Simulation summary

| crystal | symmetry | case | functional | remark | computed band gap [eV] | measured |
|---|---|---|---|---|---|---|
| Cs$_3$PS$_3$ | #160 | - | DFT-HSE06 | - | 3.31 | - |
| chalcopyrite LiInS2 | I-42d | - | r²SCAN0 | - | 4.22 | LiInS2 (orthorhombic, Pna21): band gap 3.57 eV |
| Ca$_3$NP | #194 | - | GW (G0W0@r²SCAN) | - | 1.37 | - |
| ordered Rb$_{0.5}$Cs$_{0.5}$IO$_3$ | #6 | - | DFT-HSE06 | - | 4.32 | - |
| VCo | #221 | - | DFT (LDA) | - | 0.00 | - |
| ordered SrLuCuSe$_{1.5}$S$_{1.5}$ | #8 | -1.5% [010] uniaxial strain | DFT-HSE06 | - | 1.96 | - |
| GaTaO$_4$ (gallium orthotantalate) | #65 | +1% [010] uniaxial strain | optB88-vdW | - | 1.97 | unstrained GaTaO4 (P2/c): band gap 4.61 eV (powder, diffuse reflectance) |
| ordered CsGeTe$_{0.5}$Se$_{0.5}$S$_2$ | #1 | - | DFT-HSE06 | - | 2.52 | - |
| ordered AgIn$_{0.5}$Ga$_{0.5}$Te$_2$ | #82 | P = 4 GPa | evGW@r²SCAN | - | 1.42 | AgIn0.5Ga0.5Te2 (alloy, I-42d): band gap 1.16 eV (film, 295 K, optical absorption edge) |
| SrGeN$_2$ | #122 | - | DFT-HSE06 | - | 3.99 | - |
| chalcostibite copper antimony disulphide | - | +2.4% [100] uniaxial strain | DFT-HSE06 | - | 1.67 | CuSbS2 (Pnma): optical gap 1.4 eV (taken as an indirect edge, at an unstated temperature, by diffuse reflectance, on a powder) |
| In3Te4 | R-3m | +0.5% biaxial strain in the (0001) plane | HSE06+D3(BJ) | - | 0.00 | - |
| zinc orthosilicate phase II | - | P = 6 GPa | DFT-HSE06 | - | 4.97 | Zn2SiO4 (willemite, R-3) at ambient pressure: band gap 5.4 eV |
| NaCuC2 | P4/mmm | - | MGGAC | - | 0.96 | - |
| thortveitite-type chromium(II) pyrophosphate | - | - | DFT-HSE06 | not the ground state | 4.03 | - |
| orthorhombic SiS2 | Ibam | - | DFT (LDA) | - | 2.53 | - |
| BeCN$_2$ | #122 | - | DFT-r2SCAN | - | 4.86 | - |
| HfRuIr$_6$ | #123 | - | DFT-PBEsol | - | 0.00 | - |
| LiAlS$_2$ (lithium aluminum disulfide) | #122 | - | r²SCAN0 | - | 5.53 | - |
| MnFePtGa | #216 | same cell size and shape as MnFeNiGa | PBEsol+DMFT | - | 0.00 | - |
| LuTaC$_2$ | #166 | - | TM | - | 0.00 | - |
| CaLaAsTe | #160 | - | DFT-r2SCAN | - | 1.11 | - |
| Ta$_6$AgAu$_3$ | #38 | - | DFT-HSE06 | - | 0.00 | - |
| YScIn$_2$N$_4$ | #99 | -3% [001] uniaxial strain | DFT-HSE06 | - | 1.47 | - |
| ZrGeO$_4$ (zirconium orthogermanate) | #65 | biaxial ε$_∥$ = -1.5%, (010) plane | revM11 | - | 9.10 | - |
| ZnInAlTe4 | I-4 | - | DD-RSH-CAM | - | 2.12 | - |
| BaZnO$_2$ (barium zinc oxide) | #152 | - | r²SCAN+D3(BJ) | - | 2.89 | - |
| Be$_3$Hg$_2$ZnS$_6$ | #156 | biaxial ε$_∥$ = -1.2%, (0001) plane | DFT-HSE06 | - | 0.95 | - |
| BaPdZn$_2$In | #44 | P = 2 GPa | DFT-r2SCAN | - | 0.00 | - |
| LaBrClI | Pm | - | DSH | - | 4.77 | - |
| GeLi2S4Zn | I-42m | using the Li2ZnGeSe4 cell parameters | DFT-HSE06 | - | 2.80 | unstrained GeLi2S4Zn (α, orthorhombic): band gap 4.07 eV |
| RbLiCdO$_2$ | #12 | biaxial ε$_∥$ = +1%, (001) plane | r²SCANh | - | 2.43 | - |